Calculations on Ba$_{2}$H$_{3}$NO$_{6}$ (space group No. 189) with DFT-r2SCAN yield a V/N of 13 Å³ per atom. Measurements on it find a volume of 13.09 Å³/atom (150 K, diffraction).

With DFT-r2SCAN, we obtain for Ga$_{2}$MoO$_{10}$Se$_{2}$ (space group No. 62) a V/N of 13 Å³ per atom. Measurements on it find a volume of 13.16 Å³/atom (293 K, diffraction).

Calculations on Al$_{5}$C$_{3}$N (space group No. 194) with DFT-r2SCAN yield a V/N of 11 Å³ per atom. Experiment gives Al5C3N (P63mc) a volume of 11.22 Å³/atom (diffraction).

With DFT-r2SCAN, we obtain for filled skutterudite CeFe4P12 (space group Im-3) a V/N of 14 Å³ per atom.

Calculations on CdO$_{6}$Sr$_{2}$Te (space group No. 14) with DFT-r2SCAN yield a V/N of 14 Å³ per atom.

Calculations on La$_{3}$O$_{7}$Ta (space group No. 2) with DFT-r2SCAN yield a V/N of 15 Å³ per atom.

With DFT-r2SCAN, we obtain for Cr$_{2}$K$_{2}$O$_{8}$Pb (space group No. 166) a V/N of 15 Å³ per atom.

Calculations on Ba$_{3}$O$_{5}$TeYb$_{2}$ (space group No. 123) with DFT-r2SCAN yield a V/N of 21 Å³ per atom. When it is measured, the volume is 20.34 Å³/atom (180 K, diffraction).